First-principles data

A hafnium-site vacancy in o-HfO2 (Pca2_1, #29) was studied in r2SCAN with HSE06 band edges, where its (+1/0) CTL above the VBM equals 1.22 eV, its (+1/0) CTL below the CBM equals 4.87 eV, its (0/−1) CTL above the VBM equals 1.33 eV, its (0/−1) CTL below the CBM equals 4.75 eV, its (−3/−4) CTL above the VBM equals 1.98 eV and its (−3/−4) CTL below the CBM equals 4.10 eV.

Sr6HfO8 (Fm-3m) was studied in r2SCAN, where its NN Hf–O separation equals 2.13 Å and its NN Sr–O separation equals 2.53 Å.

Within r2SCAN, a (121) slab of yttrium scandium sulfide (YScS3) (Pnma, #62) (terminated by S over 2 S, S and S) is found to have a displacement of surface sulfur atoms away from the middle of the slab of 0.07 Å.

O vacancy in YSc3O6 (Ia-3) was studied in r2SCAN with HSE06 band edges (remark: further charges may be stable), where its N_unpaired (q = +2) equals 0.00, its N_unpaired (q = +1) equals 1 and its N_unpaired (q = 0) equals 0.00.

Sr2RhIrSi2 (P-4m2) was studied in r2SCAN+rVV10, where its strain ε of the layer when freed from the bulk equals 0.0 %, its interlayer spacing in the crystal equals 8.74 Å and its distance of closest approach between atoms of different layers equals 4.43 Å.

A configurationally random alloy of AgCuCdSiS4 (Pmn2_1, #31) was studied in r2SCAN, where its mean nearest-neighbour Ag–S distance equals 2.53 Å and its mean nearest-neighbour Cu–S distance equals 2.32 Å.

Within r2SCAN+U, alpha-FeSO4 is found to have a formation energy of -1.64 eV/atom. Experimentally, it has a formation enthalpy of -932 kJ/mol (powder, 298.15 K, enthalpy of solution).

A neutral Ba vacancy in BaAl4O7 (Pmn21) (Ba-rich) was studied in r2SCAN, where its formation energy equals 11.35 eV.

Within DD-RSH-CAM, interstitial hydrogen in rubidium tungsten oxide (Rb2WO4) (C2/m, #12) (remark: further charges may be stable) is found to have a (+1/−1) CTL above the VBM of 6.19 eV and a (+1/−1) CTL below the CBM of 2.55 eV.

Interstitial tungsten in zinc telluride (ZnTe) (F-43m, #216) (Δμ at the growth limit of lowest defect ΔH_f) was studied in r2SCAN+rVV10 with HSE06 band edges, where its ΔH_f (E_F = E_VBM + E_g/2) equals 5.54 eV.

A (11-1) slab of calcium lanthanum silicide (Ca3La2Si4) (P2_1/c, #14) (terminated by a half layer of Ca over La) was studied in r2SCAN, where its unoccupied surface-state depth (E_c − E_ss) equals 0.11 eV and its directionally averaged tensile surface stress equals 0.6 N/m.

Within r2SCAN+rVV10 with HSE06 band edges, a hydrogen-site vacancy in CH10AlFN2O6P2 (Cmcm, #63) (frac. coords [0, 0.52, 0.63], Wyckoff symbol 8f) is found to have a N_unpaired (q = +1) of 0.00, a N_unpaired (q = 0) of 1 and a N_unpaired (q = -1) of 0.00.

Within r2SCAN, the (100) surface of LaTa3O9 (C2/m) (ending in half a plane of O over 2 O and Ta, from the bulk band edges) is found to have an electron affinity (EA) of 4.33 eV.

A copper-for-zinc substitution in zinc bromide (ZnBr2) (I4_1/acd, #142) was studied in r2SCAN+rVV10 with HSE06 band edges, where its (+1/0) CTL above the VBM equals 0.36 eV, its (+1/0) CTL below the CBM equals 4.16 eV, its (0/−1) CTL above the VBM equals 2.06 eV and its (0/−1) CTL below the CBM equals 2.45 eV.

Within r2SCAN, the fluorine–hydrogen complex (F_O–H_i) in Si2N2O (Cmc2_1, #36) (remark: the host may rearrange around F_O–H_i(0)) is found to have a metastable (+1/0) CTL above the VBM of 0.17 eV and a metastable (0/−1) CTL above the VBM of 5.22 eV.

A gadolinium-for-silver substitution in silver copper aluminum selenide (AgCuAl2Se4) (I-42m, #121) (Δμ at the growth limit of lowest defect ΔH_f) was studied in r2SCAN with HSE06 band edges, where its ΔH_f (E_F = E_VBM + E_g/2) equals 2.22 eV.

A carbon-for-nitrogen substitution in Sr2PO3N (Pnma, #62) (Δμ at the growth limit of lowest defect ΔH_f) was studied in r2SCAN with HSE06 band edges, where its defect formation energy at the valence band maximum (q = +1) equals 1.44 eV, its defect formation energy at the valence band maximum (q = 0) equals 2.89 eV and its defect formation energy at the valence band maximum (q = -1) equals 5.17 eV.

Sr6CaSn(BO3)6 (R-3, #148) was studied in r2SCAN, where its E_above_hull equals 0.0 meV/atom, its cohesive energy equals 6.23 eV/atom, its volumetric mass density equals 4.28 g/cc and its SOC-corrected formation energy equals -2.964 eV/atom.

A small hole polaron in C4H6AgN3 (I-42d, #122) was studied in r2SCAN+rVV10 (remark: no self-trapped carrier was found), where its polaron stabilization energy equals 0.00 eV.

Within r2SCAN, a single Be ↔ Sn site swap in ordered BeSnAs1.5P0.5 (C2, #5) (charge: 0) is found to have a site-exchange energy for two neighboring atoms of 0.97 eV.

Within r2SCAN, a (101) slab of ordered Sr0.5Ca0.5ZnF4 (I-4, #82) (terminated by F over Zn, F, F and SrF, from the bulk band edges) is found to have an electron affinity (EA) of 2.76 eV.

A (110) slab of ordered Mg0.5Zn0.5S (Pna2_1, #33) (terminated by MgS over MgS, from the bulk band edges) was studied in HSE06, where its electron affinity (EA) equals 2.65 eV.

An arsenic interstitial in CaAs2O6 (P-31m, #162) was studied in r2SCAN with HSE06 band edges, where its (+5/+3) CTL above the VBM equals 1.85 eV, its (+5/+3) CTL below the CBM equals 3.86 eV, its (+3/+1) CTL above the VBM equals 2.64 eV, its (+3/+1) CTL below the CBM equals 3.07 eV, its (+1/0) CTL above the VBM equals 4.61 eV and its (+1/0) CTL below the CBM equals 1.10 eV.

Migration of the gold interstitial in bixbyite In2O3 (q = +3) was studied in HSE06 (remark: this method missed its lab check), where its 3D migration barrier equals 1.69 eV.